Computed values

Np4As3P [Im-3m]; DFT (r2SCAN); formation energy per atom: -1.03 eV/atom
Sc₂InAl₂N₅ [Imm2]; hybrid DFT (HSE06); formation energy per atom: -1.20 eV/atom
Ta₂ZnBrCl₅ [Cm]; rev-vdW-DF2; formation energy per atom: -1.06 eV/atom
BaMg2Au4Zn [R-3m]; DFT (r2SCAN); formation energy per atom: -0.56 eV/atom
La₃SiC₂O₉F₃ [Amm2]; DFT (PBEsol); formation energy per atom: -2.90 eV/atom
Sc₄Tl₃InSe₈ [R-3m]; DFT (r2SCAN); formation energy per atom: -1.44 eV/atom
Ni3AgCu4 [Pmm2]; r2SCAN+rVV10; formation energy per atom: 0.12 eV/atom
Ca₂MgAsSb [Cmc2₁]; r2SCAN+D3(BJ); formation energy per atom: -1.18 eV/atom
Fe₄SiGe₃ [Im-3m]; DFT (r2SCAN); formation energy per atom: 0.18 eV/atom
GaB₃N₃P [P3m1]; PET-OMAD-S (machine-learned potential); formation energy per atom: -0.46 eV/atom
Mg₄Nb₂O₉ [P-3c1]; SCAN (remark: doubtful: it includes the strain energy of another functional's geometry); formation energy per atom: -3.10 eV/atom [experiment: formation enthalpy = -4424 kJ/mol, or -3.057 eV/atom (powder, DSC heat of reaction of MgO with Nb2O5)]
Mg₂In₄AlZnSn₄ [I222]; PET-MAD-S 1.6 (machine-learned potential); formation energy per atom: 0.01 eV/atom
TiPt₂S₅Se [P3m1]; r2SCAN+D3(BJ); formation energy per atom: -0.83 eV/atom
Ba₂SrAg [Pnma]; r2SCAN+SOC; formation energy per atom: -0.13 eV/atom
TaRu₂Ge [I4/mmm]; BEEF-vdW (remark: doubtful: it includes the strain energy of another functional's geometry); formation energy per atom: -0.34 eV/atom
SrGaNbO₅ [C2/c]; SevenNet-0 (machine-learned potential); formation energy per atom: -2.58 eV/atom
Ca₂LaYIr₂Zn₂ [C2]; SevenNet-l3i5 (machine-learned potential); formation energy per atom: -0.51 eV/atom
Mg₂CdHgTeSe₃ [P1]; PET-OMAD-S (machine-learned potential); formation energy per atom: -0.72 eV/atom
Ti₂TaGe₂ [P4/mbm]; SCAN+rVV10 (remark: doubtful: it includes the strain energy of another functional's geometry); formation energy per atom: -0.70 eV/atom
MnHgTe2 [R-3m]; DFT-LDA (remark: doubtful: it includes the strain energy of another functional's geometry); formation energy per atom: -0.08 eV/atom
HfNbSeSTe2 [P1]; r2SCAN+D3(BJ); formation energy per atom: -1.03 eV/atom
ZrSeTe [P6₃mc], two-dimensional structure, layer number N = 1; mBEEF (remark: doubtful: it includes the strain energy of another functional's geometry); formation energy per atom: -1.21 eV/atom
In₆Al₂PtO₈ [Fm-3m]; DFT (PBEsol); formation energy per atom: -1.79 eV/atom
CaPt₆B₂ [P6/mmm]; PET-OMat-S (machine-learned potential); formation energy per atom: -0.57 eV/atom
Sc₈Ni₆InSn [P2/m]; DFT (r2SCAN); formation energy per atom: -0.48 eV/atom
AuCrTe₂ [R-3m]; DFT (PBEsol); formation energy per atom: 0.00 eV/atom
Zr₄Ga₂Se₃S₅ [Cm]; PET-OMat-S (machine-learned potential); formation energy per atom: -1.24 eV/atom
Li₅NBr₂ [Immm]; MACE-MPA-0 (machine-learned potential); formation energy per atom: -1.06 eV/atom
TaW2S4Te2 [Cm]; DFT-LDA (remark: doubtful: it includes the strain energy of another functional's geometry); formation energy per atom: -0.77 eV/atom
La2Ni4P3 [I-4m2]; DFT (r2SCAN); formation energy per atom: -1.01 eV/atom
NbS₂H [R3m]; DFT-LDA (remark: doubtful: it includes the strain energy of another functional's geometry); formation energy per atom: -1.08 eV/atom
In5AlP4Sb2 [Pm]; PET-OMAD-S (machine-learned potential); formation energy per atom: -0.15 eV/atom